Simulation summary

Task: estimate the GGA-PBEsol result for InSnBi (Fddd).
Answer: calculated VBM–CBM gap 0.00 eV

Task: estimate the HISS result for Cd3Ru2Y (P6/mmm) (at 15 GPa).
Answer: calculated VBM–CBM gap 0.00 eV

Q: What does HSE give for Mn2Mg5Ga (Pbam)?
A: The calculated VBM–CBM gap is 0.00 eV.

Task: estimate the DFT-LDA result for Zn4MgS4Te (Imm2).
Answer: calculated VBM–CBM gap 0.80 eV

Q: What does HISS give for Mo4Cu3 (Fmmm) (+1.2% uniaxial strain along [001])?
A: The calculated VBM–CBM gap is 0.00 eV.

Task: estimate the r²SCAN-L result for MgSr2O2I2 (C2/m).
Answer: calculated VBM–CBM gap 3.92 eV

Q: What does r²SCAN give for In2NSb (P3m1)?
A: The calculated VBM–CBM gap is 0.00 eV.

Task: estimate the r²SCAN result for PtCo8Nb3 (P3m1).
Answer: calculated VBM–CBM gap 0.00 eV

Task: estimate the HSE06@PBE result for Li14P2N6O3 (P-3) (-2.4% biaxial strain in the (0001) plane).
Answer: calculated VBM–CBM gap 5.26 eV

Q: What does r²SCAN give for Fe4ReV (F-43m) (-2% biaxial strain in the (001) plane) (remark: doubtful)?
A: The calculated VBM–CBM gap is 0.00 eV.

Task: estimate the HSE result for NbMo3SSe7 (P3m1) (+0.8% biaxial strain in the (0001) plane).
Answer: calculated VBM–CBM gap 0.00 eV

Q: What does PBEsol+DMFT give for Pd3Co5 (R3m) (at 5 GPa)?
A: The calculated VBM–CBM gap is 0.00 eV.

Task: estimate the r²SCAN+D3(BJ) result for OsKOCl4 (C2/m) (-1.6% uniaxial strain along [010]).
Answer: calculated VBM–CBM gap 0.00 eV

Task: estimate the DD-r²SCANH result for 21H-SiC (+1% biaxial strain in the (0001) plane).
Answer: calculated VBM–CBM gap 2.79 eV
As measured, unstrained SiC (phase not stated) has a band gap of 3.2 eV.

Task: estimate the LC-ωPBE result for Cd4OS3 (Pmn21) (-1.5% uniaxial strain along [100]).
Answer: calculated VBM–CBM gap 6.68 eV

Q: What does PBEsol+DMFT give for PtTiSe2Te2 (P-3m1)?
A: The calculated VBM–CBM gap is 0.00 eV.

Task: estimate the optB86b-vdW result for C20H28Br2O4 (P2_1/c) (at 2 GPa).
Answer: calculated VBM–CBM gap 3.67 eV

Q: What does HSE give for Nb2NiSr3O9 (P-3m1)?
A: The calculated VBM–CBM gap is 3.97 eV.

Task: estimate the HSE result for zinc-blende CoN (+2% biaxial strain in the (110) plane).
Answer: calculated VBM–CBM gap 0.00 eV

Task: estimate the HSE result for Cu2SrSiS4 (P-42c) (at 6 GPa).
Answer: calculated VBM–CBM gap 2.13 eV
In the lab, Cu2SrSiS4 (P3121) at ambient pressure shows a band gap of 3.04 eV (powder, 295 K, diffuse reflectance).

Q: What does HSE give for CoFe7 (Pmmm) (on the lattice of Fe7Pt)?
A: The calculated VBM–CBM gap is 0.00 eV.

Task: estimate the HSE06+D3 result for C4H12Cl2PtS2 (P2_1/c) (at 1 GPa).
Answer: calculated VBM–CBM gap 4.04 eV

Task: estimate the rSCAN result for CuPt7 (Fm-3m) (at 2.5 GPa).
Answer: calculated VBM–CBM gap 0.00 eV

Task: estimate the evGW@r²SCAN result for MgSbTe2Cl (C2/m).
Answer: calculated VBM–CBM gap 2.32 eV